Simulation summary

GeHfO4 (Cmmm) by DFT-PBEsol => theoretical smallest direct gap 1.496 eV
Ge5Si (P3m1), at 1 GPa by DFT-PBEsol => theoretical smallest direct gap 0.384 eV
GaAlO3 (R3m) by DFT-HSE06 => theoretical smallest direct gap 4.795 eV; vs observed: GaAlO3 (alloy, R-3c): band gap = 6.45 eV (film, XPS energy-loss onset)
NaCdSb (Pnma), -2.4% biaxial strain in the (100) plane by r2SCAN+D3(BJ) => theoretical smallest direct gap 0.590 eV
orthorhombic FeS2 by WC => theoretical smallest direct gap 1.157 eV
CdGaAlSe4 (I-4) by DFT-HSE06 => theoretical smallest direct gap 2.838 eV
CaHgF4 (Cmmm) by PBE0 => theoretical smallest direct gap 5.281 eV
AgLiS (Cmcm), +1% biaxial strain in the (010) plane by mBJ => theoretical smallest direct gap 2.563 eV
LaPb2TaO6 (C2/m) by DFT-PBE => theoretical smallest direct gap 2.005 eV
GeSiO4 (P2) by mBJ => theoretical smallest direct gap 6.964 eV
GaAlAs2 (Cm) by LAK => theoretical smallest direct gap 2.020 eV
Al6P5As (P-4m2), at 4 GPa by PBE0@PBE => theoretical smallest direct gap 2.761 eV